Computed values

the study of a defect in HSE06 (with r2SCAN+rVV10's lattice and size correction) gives Ho replacing Na in orthorhombic AuNa2CsS2 (space group #58) a depth of the defect donor level from the conduction band edge (HSE06 hybrid functional) of 1.10 eV and a depth of the deepest CTL from the closest band edge (HSE06 hybrid functional) of 1.10 eV. RPBE predicts that the (001) surface of CuIn intermetallic (space group Pnma, #62) (remark: perhaps lowered by a distortion) has a surface energy σ of 0.52 J/m². DFT (r2SCAN) predicts that La₃₆W₅SeO₇₂ (space group P1̄, #2) has a magnetic moment per atom of 0.00 Bohr magnetons per atom. r2SCAN+U predicts that α-MnMoO₄(110) surface (space group C2/m, #12) (on: anion) has a H adsorption energy at an anion site of 0.21 eV. DFT (r2SCAN) predicts that alpha-SnO (spin-restricted) has a mean atomic volume of 17.9 A^3/atom. Measurements on SnO (P4/nmm) find a volume of 17.46 Å³/atom (diffraction). DFT (r2SCAN) gives the terbium iron silicide Tb₂FeSi₂ (space group C2/m, #12) an average formation energy E_f for a vacancy set of 2.04 eV. DFT (r2SCAN) predicts that the barium gadolinium oxide BaGd₂O₄ (space group Pnma, #62) has a shear modulus μ of 57 GPa and an E of 148 GPa. DFT (r2SCAN) gives the tantalum iron boride TaFeB (space group P6̄2m, #189) a shear modulus μ of 187 GPa and an E of 454 GPa. DFT (r2SCAN) predicts that the (101̄0) surface of scandium cobalt phosphide Sc₂Co₁₂P₇ (space group P6̄, #174) has an adsorption energy of intact NH₃ (r²SCAN) of -1.13 eV. band alignment in G0W0 (on r2SCAN's bands) gives ordered Mg₀.₈Hg₀.₂S(210) surface (space group I4̄, #82) a G0W0 ionization potential of the most stable surface of 7.83 eV and an EA (G0W0) of 3.63 eV. DFT (r2SCAN) predicts that the (101̄2) surface of lanthanum scandium platinum germanide LaScPt₂Ge₂ (space group P3̄m1, #164) has a surface energy σ of 1.18 J/m². the study of a defect (r2SCAN+rVV10, against HSE06's band edges) predicts that Sn_Te in cadmium beryllium telluride CdBe₄Te₅ (space group I4̄m2, #119) has a defect formation energy (DFE) with EF at the center of the band gap, under defect-favoring growth conditions of 1.01 eV. the study of a defect (r2SCAN, against HSE06's band edges) predicts that Sn_Bi in calcium bismuth oxide Ca₂Bi₂O₅ (space group P1̄, #2) has a defect formation energy (DFE) with EF at the center of the band gap, under defect-favoring growth conditions of 1.50 eV. DFT (r2SCAN) predicts that black dioptase (CuSiO₃) (space group R3̄, #148) has a mean atomic volume of 15.6 A^3/atom. Experimentally, it has a volume of 15.50 Å³/atom (diffraction). G0W0 with spin-orbit coupling gives CaPb₂O₂Br₂ (space group C2/m, #12) a calculated band-gap energy of 3.74 eV. hybrid DFT (HSE06) gives the magnesium aluminum oxide Mg₇Al₂₂O₄₀ (space group Cm, #8) a calculated band-gap energy of 5.60 eV.